* GaAlB2N4 in Pm, -1.5% biaxial strain in the (010) plane: GGA-PBEsol V/N 8.0 Å^3/atom
* Ba6HfO8 in Fm-3m: GGA-PBEsol V/N 20.2 Å^3/atom
* InSb-I, under uniaxial strain of +1% in the [110] direction: HISS V/N 34.5 Å^3/atom [measured: unstrained InSb (F-43m): volume = 33.85 Å³/atom (diffraction)]
* In2Al3As4P in R3m: PET-OMAD-S (machine-learned potential) V/N 24.4 Å^3/atom
* TiAgAl6 in P4/mmm: EAM (force field) V/N 16.9 Å^3/atom
* HgO2 in Pa-3, at p = 5 GPa: MACE-MPA-0 (machine-learned potential) V/N 14.0 Å^3/atom [measured: HgO2 (Pbca) at ambient pressure: volume = 14.62 Å³/atom (diffraction)]
* AgPbAlTe3 in Cm: HSE V/N 35.0 Å^3/atom
* FeIr2Rh in I-4m2, at p = 6 GPa: DFT-LDA (remark: doubtful) V/N 12.6 Å^3/atom
* CrNi2Pd in P4/mmm: MACE-MPA-0 (machine-learned potential) V/N 12.7 Å^3/atom
* Cu2Si in Immm: r²SCAN V/N 11.9 Å^3/atom
* MoAl2Cu in P4/mmm: PET-OMat-S (machine-learned potential) V/N 14.4 Å^3/atom
* ZrPd4Pt4 in Cm: HSE03 V/N 15.5 Å^3/atom
* rutile SnO2 in P42/mnm: r²SCAN V/N 12.1 Å^3/atom [measured: volume = 11.91 Å³/atom (diffraction)]
* SbAsO4 in I41/a: DFT-LDA V/N 11.9 Å^3/atom [measured: SbAsO4 (P21/m): volume = 14.65 Å³/atom (diffraction)]
* Pd3In in Pm-3m: GGA-PBEsol V/N 15.6 Å^3/atom
* ZrCuGaAl in Pmmm: PET-MAD-S 1.6 (machine-learned potential) V/N 16.0 Å^3/atom